DFT results

* orthorhombic ordered Hg0.75Zn0.25Se in Amm2, biaxially strained by +0.5% in the (100) plane: DFT-r2SCAN lattice parameter along the a axis 4.245 Å, b-axis lattice constant 8.616 Å, c 12.22 Å, ρ_calc 7.302 g/cc, mean distance to the closest neighbouring atom 2.576 Å, distance from mercury to the closest atom in its first coordination shell 2.649 Å
* rhombohedral MgZn6S6Se in R3m, biaxially strained by -1% in the (0001) plane: DFT-r2SCAN lattice parameter along the a axis 3.824 Å, c 66.77 Å, ρ_calc 4.054 g/cc, mean distance to the closest neighbouring atom 2.339 Å, distance from sulfur to the closest atom in its first coordination shell 2.319 Å, d_max from S to its first coordination shell 2.450 Å
* C4HN5 in P21/c: r2SCAN+D3(BJ) lattice parameter along the a axis 5.980 Å, b-axis lattice constant 10.93 Å, c 7.514 Å, ρ_calc 1.615 g/cc, mean distance to the closest neighbouring atom 1.196 Å, conventional unit cell angle β 94.09 deg; vs lab value: a = 6.016, b = 11.217, c = 7.562 Å (single crystal, 200 K, single-crystal X-ray diffraction, on the paper's own axes)
* stannite-type copper zinc silicon sulfide: DFT-r2SCAN lattice parameter along the a axis 5.223 Å, c 10.49 Å, ρ_calc 4.050 g/cc, mean distance to the closest neighbouring atom 2.208 Å, distance from zinc to the closest atom in its first coordination shell 2.354 Å, d_max from Zn to its first coordination shell 2.354 Å; vs lab value: Cu2ZnSiS4 (orthorhombic wurtz-stannite, Pmn21): density = 3.97 g/cm³ (calculated from X-ray cell)
* monoclinic ordered Ta0.5Nb0.5N in Cm, at a pressure of 12 GPa: DFT-r2SCAN lattice parameter along the a axis 13.18 Å, b-axis lattice constant 3.100 Å, c 5.349 Å, ρ_calc 10.04 g/cc, mean distance to the closest neighbouring atom 1.949 Å, distance from nitrogen to the closest atom in its first coordination shell 1.940 Å
* trigonal RuCoPbO6 in P312: DFT-r2SCAN lattice parameter along the a axis 5.046 Å, c 4.895 Å, ρ_calc 7.127 g/cc, mean distance to the closest neighbouring atom 1.927 Å, distance from ruthenium to the closest atom in its first coordination shell 1.910 Å, d_max from Ru to its first coordination shell 1.910 Å
* hexagonal Zr3Co2PdAl3 in P-62m: DFT-r2SCAN lattice parameter along the a axis 6.974 Å, c 3.478 Å, ρ_calc 6.561 g/cc, mean distance to the closest neighbouring atom 2.609 Å
* Hf3Mo2Se9Te in P3m1, at 2 GPa: r2SCAN+rVV10 lattice parameter along the a axis 3.594 Å, c 30.26 Å, ρ_calc 7.681 g/cc, mean distance to the closest neighbouring atom 2.618 Å, distance from tellurium to the closest atom in its first coordination shell 2.755 Å, d_max from Te to its first coordination shell 2.755 Å
* gamma-Ba4Ta2O9 in P6_3/m: DFT-r2SCAN lattice parameter along the a axis 6.099 Å, c 16.53 Å, ρ_calc 6.581 g/cc, mean distance to the closest neighbouring atom 2.156 Å, distance from oxygen to the closest atom in its first coordination shell 1.897 Å, d_max from O to its first coordination shell 2.153 Å; vs lab value: a = 6.189, c = 16.128 Å (diffraction)
* orthorhombic Hf2Fe2Ir4CoNi3Ga4 in Fmm2: DFT-PBEsol lattice parameter along the a axis 7.912 Å, b-axis lattice constant 7.922 Å, c 13.68 Å, ρ_calc 13.56 g/cc, mean distance to the closest neighbouring atom 2.552 Å
* rhombohedral V4Cr in R-3m: DFT-r2SCAN lattice parameter along the a axis 4.161 Å, c 12.83 Å, ρ_calc 6.621 g/cc, mean distance to the closest neighbouring atom 2.507 Å, distance from vanadium to the closest atom in its first coordination shell 2.489 Å, d_max from V to its first coordination shell 2.931 Å
* Na2ScTiO4 in P2/m: DFT-r2SCAN lattice parameter along the a axis 5.376 Å, b-axis lattice constant 3.089 Å, c 5.680 Å, ρ_calc 3.762 g/cc, mean distance to the closest neighbouring atom 2.164 Å, conventional unit cell angle β 108.4 deg
* TaNbO5 in P4/nmm: DFT-PBEsol lattice parameter along the a axis 7.058 Å, c 3.954 Å, ρ_calc 5.966 g/cc, mean distance to the closest neighbouring atom 1.844 Å
* Mo4SeTe7 in P3m1, -3.6% biaxial strain in the (0001) plane: r2SCAN+rVV10 lattice parameter along the a axis 3.389 Å, c 28.67 Å, ρ_calc 7.896 g/cc, mean distance to the closest neighbouring atom 2.672 Å, distance from tellurium to the closest atom in its first coordination shell 2.697 Å, d_max from Te to its first coordination shell 2.706 Å
* C4H5BrClN3 in P-1, +4.5% biaxial strain in the (001) plane: HSE06+D3 lattice parameter along the a axis 6.131 Å, b-axis lattice constant 7.645 Å, c 8.107 Å, ρ_calc 1.954 g/cc, mean distance to the closest neighbouring atom 1.236 Å, distance from bromine to the closest atom in its first coordination shell 1.869 Å
* thortveitite (scandium disilicate): DFT-r2SCAN lattice parameter along the a axis 6.524 Å, b-axis lattice constant 8.520 Å, c 4.694 Å, ρ_calc 3.368 g/cc, mean distance to the closest neighbouring atom 1.710 Å, conventional unit cell angle β 102.7 deg; vs lab value: a = 6.505, b = 8.501, c = 4.68 Å (295 K, powder X-ray diffraction, on the paper's own axes), density = 3.3 g/cm³ (thortveitite)